First-principles data

| crystal | symmetry | case | functional | remark | result | expt. |
|---|---|---|---|---|---|---|
| Bi₄Mg₅Sr | P3̄m1 | - | DFT-r2SCAN | - | elastic Debye temperature θ_D 189.1 K | - |
| ordered Cs₀.₂Rb₀.₈I₀.₄Cl₀.₆ | Immm | - | DFT-PBEsol | - | volume 41.7 Å³/atom | - |
| IrMn₃ | Pm3̄m | - | PBEsol+DMFT | - | maximum PM-phase persistent d-shell moment 0.947 μ_B; largest instantaneous d-electron local moment 2.264 μ_B; quasi-particle mass in units of the bare band mass 2.209 | - |
| Pt₂YbSi₂ | I4/mmm | - | N12 | without LO-TO splitting | maximum zone-center phonon frequency (no LO-TO splitting) 449 cm-1 | - |
| CGe₅ | P3m1 | - | DFT-HSE06 | doubtful: the k-mesh, or the interpolation on it, may be too coarse | DOS near E_F (about ±0.2 eV) 0.071 states/eV per atom | - |
| Hf4InPtN2 | P-6m2 | - | r2SCAN+SOC | - | computed band gap E_g 0.00 eV | - |
| MgNbIrZn | F-43m | - | DFT-PBEsol | doubtful: the gap is so narrow that the bands may be crossed or inverted | computed minimum direct band gap 0.614 eV | - |
| In₄PdNi₃ | Im3̄m | - | DFT-HSE06 | - | DOS near E_F (about ±0.4 eV) 0.342 states/eV per atom | - |
| nickel diphosphide (NiP₂) | P2₁/c | - | PET-OMAD-S (machine-learned potential) | - | VRH shear modulus G 69.02 GPa; E_Hill 175.8 GPa; E − E_pyrite 143.8 meV/atom; ν_VRH 0.273; isotropic aggregate V_P 6.718 km/s; aggregate shear-wave velocity V_S 3.753 km/s | - |
| InCu₆Cd | P6̄m2 | - | r2SCAN+D3(BJ) | - | E_form 0.01 eV per atom | - |
| Hf4GaAlN2 | P-6m2 | - | DFT-r2SCAN | - | DOS near E_F (about ±0.2 eV) 0.303 states/eV per atom | - |
| AgPt₃ | Cmmm | - | DFT-HSE06 | without LO-TO splitting | maximum zone-center phonon frequency (no LO-TO splitting) 211 cm-1 | - |
| ordered LaHf₀.₅Zr₀.₅Ge | Immm | - | DFT-r2SCAN | without LO-TO splitting | maximum zone-center phonon frequency (no LO-TO splitting) 189 cm-1 | - |
| D0a Ni₃Nb | - | +1% uniaxial deformation along [010] | DFT-r2SCAN | - | length of lattice vector a 4.206 Å; lattice constant b 5.115 Å; unit cell dimension c 4.496 Å; crystallographic density D_x 9.236 g/cm3; mean nearest-neighbour (NN) spacing 2.509 Å; shortest Ni–neighbor distance in the first coordination shell 2.495 Å | Ni3Nb (Pmmn): a = 4.25, b = 5.11, c = 4.54 Å (diffraction, on the paper's own axes) |
| V4C3O | Cmmm | - | DFT-r2SCAN | - | ρ(300 K) 34.7 uOhm cm | - |
| lithium aluminum selenide (LiAlSe₂) | P3̄m1 | - | DFT-PBEsol | - | lowest optical-branch frequency at the BZ center (negative for an imaginary mode) 131.6 cm-1; one-third of the trace of the high-frequency dielectric tensor 7.405; mean phonon thermal conductivity κ_ph at a temperature of 300 K 3.825 W m-1 K-1; 300 K lattice thermal conductivity (LTC) transverse to the c axis 4.787 W m-1 K-1; c-axis lattice thermal conductivity at 300 K 1.901 W m-1 K-1; κ_l,avg (300 K, no isotope scattering) 3.904 W m-1 K-1 | - |